Computed values

compound, space group, case, theory, volume [Å³ per atom], measured
TaNb2Mo2Rh, I4mm, at 16 GPa, PET-OMAD-S (machine-learned potential), 15.1, -
In5NP2As2, R3m, -2.4% biaxial strain in the (0001) plane, AM05, 24.2, -
HfNiP, P63/mmc, -, LDA, 13.8, -
SrAuIn2Ge, I4mm, +1% uniaxial strain along [110], HSE06, 24.9, -
Ga2AlB2N5, "Imm2, No. 44", at 4 GPa, optB88-vdW, 8.9, -
ZnAl2Se4, "I-42m, No. 121", +2% biaxial strain in the (110) plane, r2SCAN, 24.8, unstrained ZnAl2Se4 (I-4): volume = 23.58 Å³/atom (diffraction)
SrFeCoSi2, "F222, No. 22", -, PBEsol, 16.1, -
ZrVO4, Pc, -, r2SCAN, 10.7, -
W2VB4, Immm, -, HSEsol, 9.1, -
CsK3AuCl3, "Pm-3m, No. 221", -1.5% biaxial strain in the (111) plane, r2SCAN, 35.9, -
HfAu2, I4/mmm, -, HSE06, 18.4, -
Ba2STe, "R-3m, No. 166", -, PBEsol, 36.4, -